Computed values

[optB88-vdW] SrCuGe (I41md), (110)-oriented surface, 12.1 Å film: mean density of states in a window of roughly ±0.2 eV centred on EF = 0.618 states/eV per atom
[mBEEF] L10 AuCu (P4/mmm): mean density of states in a window of roughly ±0.4 eV centred on EF = 0.271 states/eV per atom
[HISS+SOC] sodium aluminum iodide (I-4), (100)-oriented surface, 10.7 Å film: valence band maximum below the vacuum level = 7.36 eV
[HSE06 hybrid DFT] Ca2ZrO4 (Pbam): cell volume per atom = 13.2 Å^3/atom
[r2SCAN meta-GGA] ScAu2AgGa2 (P-3m1), (11-20) surface, 8.9 Å film: surface energy γ = 1.11 J m-2
[HSE06 hybrid DFT] lanthanum lutetium oxide (P3m1): calculated direct gap Eg,dir = 5.952 eV; vs experiment: LaLuO3 (perovskite, Pnma): optical gap 5.6 eV
[HSE06 hybrid DFT] Li2CdSiSe3Te (Cm): calculated band-gap energy = 2.41 eV
[HSE06 hybrid DFT] RhCo2Al4 (R-3m): mean density of states in a window of roughly ±0.4 eV centred on EF = 0.434 states/eV per atom
[MACE-MPA-0 (machine-learned potential)] Y2CdGe2 (P4/mbm), Au dopant on a Cd site, 1 in 6 (remark: doubtful: this method may have relaxed the cell to another structure than the given one): ΔE_sub = -0.37 eV
[r2SCAN meta-GGA] Ba2CaMoO6 (C2/m): cell volume per atom = 14.8 Å^3/atom; vs experiment: Ba2CaMoO6 (Fm-3m): volume 14.71 Å³/atom (diffraction)
[r2SCAN+D3(BJ)] gallium(II) iodide (C2/m), Si dopant on a Ga site, 1 in 8 (remark: doubtful: it includes the strain energy of another functional's geometry): ΔE_sub = 1.82 eV
[HSE06 hybrid DFT] LuAlB2O6 (R-3), Cl dopant on an O site, 1 in 24: a = 4.717 angstrom, cell parameter along the c axis = 15.19 angstrom, average distance from the impurity site to its closest neighbour = 1.981 angstrom, change in average atomic volume = 2.944 %
[WC] Cs4Au4I7Br5 (Cmm2): CBM effective mass = 0.11 m0
[r2SCAN meta-GGA] U2Co2In (P4/mbm), La dopant on a U site, 1 in 12: a = 7.396 angstrom, cell parameter along the c axis = 3.302 angstrom, average bond length at the dopant site (6 nearest neighbors) = 2.994 angstrom, change in average atomic volume = 1.849 %
[PET-OMat-S (machine-learned potential)] 2H-tungsten telluride, I dopant on a Te site, 1 in 16 (remark: doubtful: it includes the strain energy of another functional's geometry): ΔE_sub = 0.87 eV
[HSE06 hybrid DFT] In2Ga5PAs6 (R3m), neutral As interstitial, 42-atom cell, from the pure elements (remark: doubtful: it includes the strain energy of another functional's geometry): energy of formation = 3.07 eV